Calculations on ScIr4Ge2 [P4_2/mnm, No. 136] with r2SCAN yield a heat of formation of -0.47 eV per atom. Calculations on RbHS2O7 [P2_1/c, No. 14] with r2SCAN yield a heat of formation of -1.52 eV per atom. With r2SCAN, we obtain for Bi2GeO5 [C2/c, No. 15] a heat of formation of -1.49 eV per atom. With r2SCAN, we obtain for RuRhPdPt [P4mm, No. 99] a heat of formation of -0.02 eV per atom. With r2SCAN, we obtain for Fe3Se4 [P-1, No. 2] a heat of formation of -0.31 eV per atom. When Fe3Se4 (C2/m) is measured, the formation enthalpy is -235 kJ/mol (powder, 298.15 K, assessed thermochemical data). Calculations on LiGdSn [P6_3mc, No. 186] with r2SCAN yield a heat of formation of -0.73 eV per atom. Calculations on CaPtCu4 [P-6m2, No. 187] with r2SCAN yield a heat of formation of -0.32 eV per atom. Calculations on SrCo2Ga2B [P4/mmm, No. 123] with r2SCAN yield a heat of formation of -0.28 eV per atom. Calculations on Sr2Pd6Ge [P-3m1, No. 164] with r2SCAN yield a heat of formation of -0.58 eV per atom. Calculations on Nd4NI3Cl2 [C2/m, No. 12] with r2SCAN+rVV10 yield a heat of formation of -1.82 eV per atom. Calculations on ScAl2CON [R-3m, No. 166] with r2SCAN yield a heat of formation of -1.81 eV per atom. Calculations on V12ZnGa3 [Pmmm, No. 47] with r2SCAN yield a heat of formation of -0.17 eV per atom. Calculations on Ba2CaAu3Bi4 [P-4m2, No. 115] with r2SCAN+rVV10 yield a heat of formation of -0.70 eV per atom. With r2SCAN+rVV10, we obtain for C16H22CdN4O8 [P-1, No. 2] a heat of formation of -0.41 eV per atom. With r2SCAN+U, we obtain for CsNpPuCl6 [P-31c, No. 163] a heat of formation of -2.34 eV per atom. With r2SCAN, we obtain for V6C3N [R3, No. 146] a heat of formation of -0.72 eV per atom. With r2SCAN, we obtain for Y8Ag2In [C2/m, No. 12] a heat of formation of -0.22 eV per atom. With r2SCAN, we obtain for PbU2S5 [P2_1/c, No. 14] a heat of formation of -1.54 eV per atom. Calculations on VAlGe [P3_212, No. 153] with r2SCAN yield a heat of formation of -0.23 eV per atom. With r2SCAN, we obtain for CeTh2O6 [P-3m1, No. 164] a heat of formation of -4.03 eV per atom. Calculations on MnRhPtZn [F-43m] with r2SCAN yield a heat of formation of -0.59 eV per atom. Calculations on CaPb2Cl6 [P4_2/mnm, No. 136] with r2SCAN+rVV10 yield a heat of formation of -1.85 eV per atom. With r2SCAN, we obtain for Zr3C2N [I4/mmm, No. 139] a heat of formation of -1.36 eV per atom. Calculations on K2Cu2SeS [Amm2, No. 38] with r2SCAN+rVV10 yield a heat of formation of -0.81 eV per atom.